Simulation summary

## MgBeSi2As4 [I-4]
BEEF-vdW results
average electron effective mass: 0.24 m0

## Ir2Ni [Immm, #71]
r²SCAN results
electronic density of states near the Fermi level (within about 0.2 eV): 1.051 states/eV per atom
average Fermi velocity: 3.849 10⁵ m/s
Drude plasma energy ħω_p averaged over directions: 6.288 eV
product of resistivity and electron mean free path, averaged over directions: 6.110 10⁻¹⁶ Ω m²

## ordered CdGe0.5Si0.5N2 [I-4, #82]
r²SCAN results
total (electronic + ionic) dielectric constant: 11.2

## TiSi3C4 [Amm2], +2% biaxial strain in the (001) plane
r²SCAN results
calculated band-gap energy: 1.68 eV

## Ba2Bi2O2S3 [C2/m]
r²SCAN results
cell volume per atom: 25.0 A^3/atom

## Na2O4SiSr [I-42m, #121]
PBEsol results
average electron effective mass: 0.42 m0

## AsMgSbSr2 [Cmc21, #36]
r2SCAN+rVV10 results
average electron effective mass: 0.34 m0

## AgAlCl6CsFr [F-43m, #216]
HSE06 results
calculated minimum direct energy gap: 3.768 eV

## ordered In0.75Ga0.25As [P-4m2, #115], biaxially strained by +0.75% in the (110) plane
HSE06 results
calculated minimum direct energy gap: 0.459 eV
measured: unstrained In0.75Ga0.25As (alloy, F-43m): band gap 0.57 eV (13 K, photoluminescence)

## OsSiZr [P-62m, #189], using the ZrOsGe cell parameters
PBEsol results
electronic density of states near the Fermi level (within about 0.2 eV): 0.470 states/eV per atom

## La2NaO6Ru [C2/m, #12]
BLYP results
remark: not the ground state
highest spin moment of any atom: 1.839 Bohr magnetons
measured: La2NaO6Ru (P21/c): ordered moment 1.87 μB (for Ru, at 4 K, by neutron diffraction, on a powder)

## aluminum arsenide (AlAs) [P42/mnm, #136]
PBEsol results
formation energy per atom: -0.37 eV/atom
measured: AlAs (cubic, F-43m): formation enthalpy -116.3 kJ/mol (298 K)